Compound & Symmetry & experiment & Theory & Remark & Highest-frequency Γ mode without LO–TO splitting [cm^-1] \\
\hline
ferroelectric sodium nitrite & - & highest zone-centre phonon = 1320 cm⁻¹ (ferroelectric, 298 K, A1 internal mode nu1, only TO modes listed) & DFT-LDA & without LO-TO splitting & 1368 \\
geikielite (magnesium titanium trioxide) & - & highest zone-centre phonon = 714 cm⁻¹ (powder, 293 K, Raman spectroscopy) & DFT (PBEsol) & without LO-TO splitting & 702 \\
pyrophanite (MnTiO3) & R-3 & highest zone-centre phonon = 684 cm⁻¹ (ilmenite, ceramic, 300 K, Raman spectroscopy) & DFT (PBE) & without LO-TO splitting & 625 \\
H-phase Ti$_{2}$AlC & - & - & PET-OMAD, harmonic, on a structure that the potential relaxed and DFT didn't & without LO-TO splitting & 660 \\
Ta4AlC3 & P63/mmc & highest zone-centre phonon = 685 cm⁻¹ (α, highest Raman-active mode, E1g, Raman spectroscopy) & r²SCAN+D3 & without LO-TO splitting & 724 \\
alpha-sodium tetrathiophosphate & - & highest zone-centre phonon = 570 cm⁻¹ (powder, 100 K, Raman) & HSE06 hybrid DFT & without LO-TO splitting & 576 \\
tenorite (copper monoxide) & - & highest zone-centre phonon = 625 cm⁻¹ (monoclinic (tenorite), powder, 300 K, Raman spectroscopy) & revPBE & without LO-TO splitting & 505 \\
monoclinic gallium monotelluride & C2/m, No. 12 & highest zone-centre phonon = 280 cm⁻¹ (monoclinic layered, 300 K, Raman spectroscopy) & revPBE & it relaxed far from the starting structure; without LO-TO splitting & 264 \\
γ-copper monoiodide & - & highest zone-centre phonon = 133.3 cm⁻¹ (zinc blende (gamma), single crystal, 10 K, first-order Raman scattering) & PBE+D3 & without LO-TO splitting & 143 \\
TlCl & Pm-3m & zone-centre TO phonon = 7.5 meV, or 60.5 cm⁻¹ (CsCl type, 4 K) & PET-OMAD, harmonic, on a structure that the potential relaxed and DFT didn't & without LO-TO splitting & 52 \\
K$_{3}$GdF$_{6}$ & P2$_{1}$/c, No. 14 & - & BLYP & without LO-TO splitting & 430 \\
spinel LiTi$_{2}$O$_{4}$ & Fd-3m, No. 227 & LiTi2O4 (Fd-3m): highest zone-centre phonon = 625.4 cm⁻¹ (film, 294 K, polarised Raman scattering) & DFT (PBE) & without LO-TO splitting & 615 \\
potassium lutetium double tungstate & C2/c, No. 15 & - & r²SCAN0 & without LO-TO splitting & 987 \\
NaCl-type strontium monoxide & - & highest zone-centre phonon = 227 cm⁻¹ (infrared dielectric response) & revTPSS & without LO-TO splitting & 206 \\
gamma-copper monobromide & F-43m, No. 216 & highest zone-centre phonon = 135 cm⁻¹ (77 K, inelastic neutron scattering) & RPBE & without LO-TO splitting & 95 \\
rutile magnesium difluoride & P4$_{2}$/mnm, No. 136 & highest zone-centre phonon = 515 cm⁻¹ (polarized Raman scattering at room temperature) & r²SCANh & without LO-TO splitting & 523 \\
wurtzite zinc monoxide & - & highest zone-centre phonon = 552 cm⁻¹ (the silent B1 mode, at 10 K, by inelastic neutron scattering, on a single crystal) & PBE+D3 & without LO-TO splitting & 525 \\
kyawthuite (BiSbO4) & C2/c & highest zone-centre phonon = 783 cm⁻¹ (powder, Raman) & vdW-DF3-opt2 & without LO-TO splitting & 716 \\
wulfenite (lead molybdenum oxide) & - & highest zone-centre phonon = 876 cm⁻¹ (tetragonal wulfenite, powder, Raman spectroscopy) & vdW-DF-cx & without LO-TO splitting & 861 \\
chromium sesquioxide & R-3c, No. 167 & - & LAK & without LO-TO splitting & 671 \\
1T-zirconium disulphide & - & highest zone-centre phonon = 334 cm⁻¹ (1T trigonal, 300 K, micro-Raman spectroscopy) & r²SCAN+rVV10 & without LO-TO splitting & 328 \\
orthorhombic dipotassium sulfate & - & highest zone-centre phonon = 1146 cm⁻¹ (powder, Raman) & optB88-vdW & without LO-TO splitting & 1106 \\
rubidium hexafluorozirconate & P-3m1, No. 164 & - & optB86b-vdW & without LO-TO splitting & 566 \\
delafossite copper(I) gallium oxide & - & highest zone-centre phonon = 729 cm⁻¹ (rhombohedral delafossite, Raman spectroscopy) & HSE06 hybrid DFT & without LO-TO splitting & 729 \\
Mg3Al2Si3O12 & Ia-3d & - & r2SCAN meta-GGA & without LO-TO splitting & 1068 \\
wurtzite indium mononitride & - & InN (F-43m): highest zone-centre phonon = 457 cm⁻¹ (film, Raman scattering) & r²SCAN+D3 & without LO-TO splitting & 580 \\
lanthanum orthovanadate & P2$_{1}$/c, No. 14 & highest zone-centre phonon = 882 cm⁻¹ (single crystal, polarized Raman) & PBE0 & without LO-TO splitting & 922 \\
KF & Fm-3m & highest zone-centre phonon = 185.8 cm⁻¹ & revTPSS & without LO-TO splitting & 166 \\
zircon-type neodymium orthovanadate & - & highest zone-centre phonon = 871 cm⁻¹ (Raman) & MS2 & without LO-TO splitting & 895 \\
cubic SrTiO3 & Pm-3m & highest zone-centre phonon = 544 cm⁻¹ (cubic perovskite, single crystal, 300 K, infrared ellipsometry) & DFT (PBE) & without LO-TO splitting & 509 \\
rock-salt RbI & Fm-3m & RbI (Fm-3m): highest zone-centre phonon = 76 cm⁻¹ (film, far-infrared transmission) & rVV10 & without LO-TO splitting & 83 \\
double perovskite Cs2NaFeCl6 & Fm-3m & highest zone-centre phonon = 299.7 cm⁻¹ (single crystal, 110 K, polarised Raman scattering) & DFT (PBEsol) & without LO-TO splitting & 284 \\